First-principles data

formula; space group; case; functional; remark; result; experiment
intermetallic IrSn2; No. 225; P = 1 GPa; SCAN; -; volume 20.7 Å³/atom; IrSn2 (Fm-3m) at ambient pressure: volume 21.22 Å³/atom (diffraction)
niobium vanadium oxide (NbVO4); No. 65; uniaxial [001] strain of +0.75%; DFT-r2SCAN; -; net moment 0.33 μB/atom; -
LiF; F-43m; -; DFT-PBE; -; energy of formation -2.95 eV/atom; LiF (Fm-3m): formation enthalpy -616.9 kJ/mol (298 K, NIST-JANAF thermochemical tables)
Hg2Nb2O7; Fd-3m; -; DFT-PBE; without LO-TO splitting; top optical phonon 853 cm-1; -
InScAlN3; P21; -; PET-OMat-S+D3(BJ) (machine-learned potential); -; bulk modulus 152 GPa; -
manganese iron tin germanide (MnFe5Sn2Ge2); No. 8; uniaxial [100] strain of +2%; PBE+rVV10L; -; computed band gap 0.00 eV; -
MgRuP2; R3m; at 4 GPa; DFT-PBE; -; volume 19.9 Å³/atom; -
Mg2SSe; P-4m2; +1% biaxial strain in the (001) plane; r²SCAN+rVV10; -; "energy relative to the unstrained cell 0.709 meV/atom; mean in-plane stress, positive in tension 0.464 GPa"; -
intermetallic Mg2HoCoCu8; No. 194; -; DFT-PBE; -; volume 14.5 Å³/atom; -
HfZrI8; P2; -; PBE+D3(BJ); -; lowest optical phonon at the zone centre (negative if imaginary) 25.94 cm⁻¹; -
In5As2Sb3; R3m; -; DFT-PBE; -; energy of formation -0.15 eV/atom; -
lead zinc sulfide (PbZnS2); No. 187; -; rev-vdW-DF2; -; computed smallest direct gap 0.533 eV; -
hcp Sc; P63/mmc; +2.25% biaxial strain in the (10-10) plane, other dimensions held; DFT-PBEsol; without LO-TO splitting; top optical phonon 214 cm-1; unstrained Sc (P63/mmc): highest zone-centre phonon 230.5 cm⁻¹ (inelastic neutron scattering)
C3Ge3PbSi5; No. 8; -; DFT-PBEsol; -; computed band gap 0.00 eV; -
intermetallic Fe2CoPd; No. 123; biaxially strained by -1% in the (001) plane; DFT-PBE; -; "density of states within about 0.2 eV of the Fermi level 0.790 states/eV per atom; mean Fermi velocity 3.236 10⁵ m/s; spin polarisation near the Fermi level -62.34 %; largest spin moment on one atom 2.809 μB"; -
CHf4Si; No. 74; -; DFT-PBE; -; volume 19.2 Å³/atom; -
intermetallic RuNi2Ga; No. 225; -; PET-OMat-S (machine-learned potential); without LO-TO splitting; top optical phonon 199 cm-1; -
ClNaO3; No. 11; -; DFT-PBEsol; -; mean electron mass 2.41 m_e; -
4H-silicon carbide; No. 186; biaxially strained by +1% in the (10-10) plane; SCAN; -; "energy relative to the unstrained cell 3.735 meV/atom; mean in-plane stress, positive in tension 5.567 GPa"; -
sodium chromium selenide (NaCrSe2); No. 166; uniaxial [1-100] strain of +1.5%; DFT-PBEsol; doubtful; hole mass (harmonic mean over directions) 2.747 m_e; -
baddeleyite-type hafnium oxide; -; -; SevenNet-l3i5 (machine-learned potential); -; volume 11.7 Å³/atom; volume 11.53 Å³/atom (diffraction)
ordered In0.5Ga0.5AlSe3; No. 146; -; PBE0@PBE; doubtful: the step to a band edge, which was taken from another method's bands, may not hold here; computed band gap 1.62 eV; -
scandium gallium oxide (ScGaO3); No. 148; in the InGaO3 lattice; DFT-PBE; -; "mean distance to the nearest neighbour 2.023 Å; mean distance from the Sc site to its 6 nearest neighbours 2.169 Å"; -
cesium gold selenide (CsAuSe); No. 63; +2.25% (001) biaxial strain, out-of-plane dimension fixed; DFT-r2SCAN; -; "hole mass (harmonic mean over directions) 0.890 m_e; energy relative to the unstrained cell 3.294 meV/atom; mean in-plane stress, positive in tension 0.636 GPa"; -